DFT results

PBEsol predicts that zinc-blende GaAs (space group F-43m) has a Voigt–Reuss–Hill shear modulus of 43.06 GPa, an E_Hill of 107.0 GPa, an elastic constant C11 of 109.4 GPa, an elastic constant C12 of 49.24 GPa and an elastic constant C44 of 54.78 GPa. Experiment gives it a shear modulus of 47 GPa (polycrystal, 298 K), a Young's modulus of 116 GPa, a C11 of 119 GPa (zincblende, 300 K, recommended value), a C12 of 53.8 GPa (zincblende, 300 K, recommended value) and a C44 of 60.4 GPa.
HSE06@PBE predicts that wurtzite CdS (space group P63mc) (at 3 GPa) has a calculated smallest valence-to-conduction band gap at the same k-point of 2.227 eV. Measurements on CdS (wurtzite, P63mc) at ambient pressure find a band gap of 2.5 eV.
r2SCAN predicts that indium gold copper antimonide (InAuCuSb) (space group P3m1) has an E_f of -0.1 eV/atom.
PBEsol+D3(BJ) gives gallium aluminum arsenide (GaAlAs2) (space group P3m1) a calculated bandgap energy of 0.8 eV.
PBE gives niobium vanadium boride (Nb2VB6) (space group R-3m) an E_f of -0.7 eV/atom.
r2SCAN gives tantalum hafnium carbide (TaHfC2) (space group P4/mmm) (on the lattice of TaNbC2) a resistivity ρ at 300 K of 14 μΩ·cm.
B3LYP predicts that CsO3Cl (space group R3m) has a calculated smallest valence-to-conduction band gap at the same k-point of 7.352 eV.
PBEsol gives SrHgO2 (space group R-3m) an elastic constant C33 of 193.6 GPa, an elastic constant C44 of 5.18 GPa and a Poisson's ratio ν_H in the Hill approximation of 0.387.
PBEsol gives NaCl-type CdSe a volume per atom of 22 Å3/atom. As measured, CdSe (P63mc) has a volume of 28.05 Å³/atom (diffraction).
LDA gives WSiC2 (space group P-4m2) an electronic density of states near the Fermi level (within about 0.2 eV) of 0.476 states/eV per atom.
PBE predicts that δ-HAlO2 (space group Pmn21) (+3% biaxial strain in the (001) plane, other dimensions held) has a directionally averaged hole effective mass (harmonic mean) of 1.872 m₀, an E_strained − E_unstrained of 15.24 meV atom⁻¹ and an average in-plane stress (tensile positive) of 10.38 GPa.
vdW-DF2 predicts that double perovskite Ba2MgWO6 has a volume per atom of 14 Å3/atom. In the lab, it shows a volume of 13.35 Å³/atom (diffraction).
PBE gives rock-salt LiF (at 20 GPa) a Voigt–Reuss–Hill shear modulus of 84.23 GPa, an E_Hill of 211.3 GPa, an elastic constant C11 of 268.9 GPa, an elastic constant C12 of 80.82 GPa and an elastic constant C44 of 78.25 GPa. In experiments on LiF (Fm-3m) at ambient pressure, the Young's modulus is 110 GPa and the C12 is 43 GPa (single crystal, 298 K). In experiments on LiF (NaCl type, Fm-3m) at ambient pressure, the C11 is 113.97 GPa (single crystal, 298 K). In experiments on LiF (cubic, Fm-3m) at ambient pressure, the C44 is 63.2 GPa (single crystal, 298 K). In experiments on LiF (rock salt, Fm-3m) at ambient pressure, the shear modulus is 48.98 GPa (298 K, adiabatic, Hill average from single-crystal constants, ultrasonic pulse).
LDA gives AlB2-type YB2 (space group P6/mmm) an electronic density of states near the Fermi level (within about 0.2 eV) of 0.332 states/eV per atom and an average Fermi velocity of 5.946 10⁵ m/s.
PBEsol predicts that the Mo-Cu compound MoCu (space group P4/mmm) has a cell parameter a of 2.555 Å, a lattice parameter c of 4.085 Å, a mass density of 9.935 g cm⁻³ and an average nearest-neighbor distance of 2.555 Å.
PBEsol predicts that TiSiO4 (space group Cmmm) has a directionally averaged hole effective mass (harmonic mean) of 1.782 m₀, a Voigt–Reuss–Hill shear modulus of 151.8 GPa, an E_Hill of 380.7 GPa, a Poisson's ratio ν_H in the Hill approximation of 0.254 and a speed of sound (longitudinal, polycrystalline) of 10.38 km/s.